We ran r²SCAN on the (011) surface of Y4Al2O9 [P21/c] and found that its γ_surf is 1.42 J/m².

When olivine-type CaYGaO4 is calculated with a hybrid's calculation of manganese's light (HSE06 ΔSCF on r2SCAN+U's structure, scaled to measurement), the Mn²⁺ emission energy is 1.746 eV.

We ran r2SCAN+rVV10 on Hg8Cd15PtSe16S8 [P1, #1] and found that its bulk elastic modulus is 55 GPa.

We ran r²SCAN on Tb5Ni2Bi [I4/mcm, #140] and found that its bulk elastic modulus is 63 GPa.

When BiFeO3 [R-3] is calculated with r2SCAN+U, the volume is 15.6 Å³/atom. Experiment gives BiFeO3 (R3c) a volume of 12.47 Å³/atom (295 K, diffraction).

We ran r2SCAN, against HSE06's band edges on Al_i in Ag2CdSiS4 [Pmn21, #31] and found that its distance of the deepest charge transition level from the closer band edge is 0.75 eV.

When the (12-1) facet of BaZn(SeO3)2 [P21/c, #14] is calculated with r2SCAN+rVV10 (remark: perhaps lowered by a distortion), the γ_surf is 0.56 J/m².

When La2ZrO5 [Pnma] is calculated with DD-r2SCANH with spin-orbit coupling, the bandgap difference (lowest direct − fundamental, DD-r2SCANH) is 0.00 eV.